Simulation summary

- Ag2ScAlO4 (silver scandium aluminum oxide) [P-6m2], lattice parameters set to Ag2GaAlO4 values: GGA-PBE calculated electronic band gap 1.6 eV
- GeSiO4 [P-6m2], on the lattice of HfSiO4: GGA-PBEsol me* 0.35 m_e
- GeBiSbTe4 [I-4m2], at 1 GPa: r²SCAN cell volume per atom 32 Å3/atom
- AlIn2AsSb2 [Imm2], -4.5% biaxial strain parallel to (001), zero out-of-plane strain: DFT-LDA calculated electronic band gap 0.4 eV
- Ti3TaSi2Ge2 [Pmmm], -1.5% equibiaxial strain in (100): GGA-PBEsol (remark: doubtful: the average over energy may be far from the value at the Fermi level itself, and can even change the other way) D(E) averaged from about 0.2 eV below to about 0.2 eV above EF 0.608 states/eV per atom
- nisbite (NiSb2), -1.5% biaxial strain parallel to (010), zero out-of-plane strain: GGA-PBE ⟨dNN⟩ 2.538 angstrom, shortest Ni–neighbor distance in the first coordination shell 2.538 angstrom, distance from nickel to the furthest atom in its first coordination sphere 2.567 angstrom
- SrMgF4 (strontium magnesium fluoride) [Cmc21], +2% equibiaxial strain in (001): CHGNet 0.3.0 (machine-learned potential) cell volume per atom 14 Å3/atom; vs experimental value: unstrained SrMgF4 (P21): volume = 13.31 Å³/atom (298 K, diffraction)
- La5V2Ru3 [I213]: GGA-PBE formation energy per atom -0.1 eV/atom
- CdZnS2 (cadmium zinc sulfide) [P3m1], +2% strain applied along the [11-20] axis: GGA-PBE me* 0.14 m_e
- intermetallic PtAu7 [Fm-3m]: r²SCAN K0 167 GPa
- Hf3TiNb2N6 [P-3m1]: PET-OMat-S (machine-learned potential) (remark: without LO-TO splitting) ω_max(Γ) 548 1/cm
- ZnMgGeSb2 [P-6m2]: DFT-LDA D(E) averaged from about 0.2 eV below to about 0.2 eV above EF 0.356 states/eV per atom
- TaRuSi (tantalum ruthenium silicide) [Ima2], -1% equibiaxial strain in (001): LAK D(E) averaged from about 0.4 eV below to about 0.4 eV above EF 0.623 states/eV per atom
- monoclinic ZrO2: r²SCAN crystallographic density Dx 5.778 g/cc, ⟨dNN⟩ 2.087 angstrom, unit cell dimension a 5.154 angstrom, cell length b 5.226 angstrom, lattice parameter c 5.331 angstrom, lattice angle β of the conventional cell 99.41 deg; vs experimental value: density = 5.73 g/cm³ (baddeleyite, single crystal, approximate, natural mineral), a = 5.148, b = 5.203, c = 5.316 Å (on the paper's own axes)
- NaOH [R3m]: GGA-PBEsol cell volume per atom 10 Å3/atom; vs experimental value: NaOH (P21/m): volume = 10.98 Å³/atom (diffraction)
- Fe2CoNi3B6 [Amm2], -2.25% biaxial strain in the (010) plane: revTPSS net magnetic moment μ 0.2 μ_B/atom
- SnSi4C5 [P3m1], +0.8% equibiaxial strain in (0001): GGA-PBEsol cell volume per atom 12 Å3/atom
- NbRuB [P-62m], +3% uniaxial strain along [11-20]: PET-OMat-S (machine-learned potential) cell volume per atom 13 Å3/atom
- InGaS2 (indium gallium sulfide) [I4/mcm], initially P4/ncc: DFT-LDA (remark: doubtful: it includes the strain energy of another functional's geometry) formation energy per atom -0.7 eV/atom
- ZrVC2 (zirconium vanadium carbide) [P4/mmm], +3% equibiaxial strain in (001): r²SCAN electronic density of states at the Fermi level N(EF) 0.485 states/eV per atom, average Fermi velocity 4.100 10⁵ m/s, strain energy per atom 31.91 meV per atom, mean in-plane normal stress in the tension-positive convention 14.56 GPa
- KTe2Se6 [R-3m]: GGA-PBEsol cell volume per atom 33 Å3/atom
- CdSnP2 (cadmium tin phosphide) [P3m1], +1.5% strain applied along the [11-20] axis: GGA-PBEsol D(E) averaged from about 0.2 eV below to about 0.2 eV above EF 0.167 states/eV per atom, average Fermi velocity 2.896 10⁵ m/s, strain energy per atom 0.795 meV per atom, applied uniaxial stress (σ > 0 for tension) 0.757 GPa
- wurtzite CdS, applied [0001]–[1-100] shear of +6.75%: GGA-PBE (remark: without LO-TO splitting) ω_max(Γ) 279 1/cm; vs experimental value: CdS (F-43m): highest zone-centre phonon = 246 cm⁻¹ (film, 4.1 nm, 100 K, in situ resonant Raman)
- MgGeN2 [P3m1]: PET-OMat-S (machine-learned potential) GH 70.68 GPa, Young's modulus (Voigt–Reuss–Hill average) 178.5 GPa, elastic stiffness constant C11 227.8 GPa, elastic stiffness constant C12 90.03 GPa, elastic stiffness constant C13 52.28 GPa, elastic stiffness constant C33 284.0 GPa
- GaS (gallium sulfide) [P63/mmc], atoms initially in the NiAs-type arrangement: PBE+D3(BJ) D(E) averaged from about 0.2 eV below to about 0.2 eV above EF 0.300 states/eV per atom, average Fermi velocity 7.323 10⁵ m/s
- intermetallic Ti3TaNb4Ru8 [P4mm]: r²SCAN D(E) averaged from about 0.4 eV below to about 0.4 eV above EF 0.714 states/eV per atom
- ZrTiSiN [R3m]: DFT-LDA crystallographic density Dx 5.577 g/cc, ⟨dNN⟩ 2.255 angstrom, unit cell dimension a 3.071 angstrom, lattice parameter c 19.81 angstrom, ⟨d⟩ from the Ti site to its 3 NNs 2.056 angstrom
- Pb2SeTe [P-4m2]: GGA-PBEsol cell volume per atom 42 Å3/atom
- γ-GaSe: HSE06@PBE calculated lowest direct band-gap energy E_dir 1.694 eV; vs experimental value: band gap = 2.0 eV
- rock-salt SnP [Fm-3m]: r²SCAN D(E) averaged from about 0.2 eV below to about 0.2 eV above EF 0.304 states/eV per atom, average Fermi velocity 14.35 10⁵ m/s
- Y2ScInN4 [I-4m2], +3% biaxial strain in the (001) plane: GGA-PBE strain energy per atom 20.08 meV per atom, mean in-plane normal stress in the tension-positive convention 7.317 GPa
- Na3AgO (sodium silver oxide) [Pm-3m], -2.4% biaxial strain parallel to (001), zero out-of-plane strain: MACE-MPA-0 (machine-learned potential) strain energy per atom 5.780 meV per atom, mean in-plane normal stress in the tension-positive convention -1.896 GPa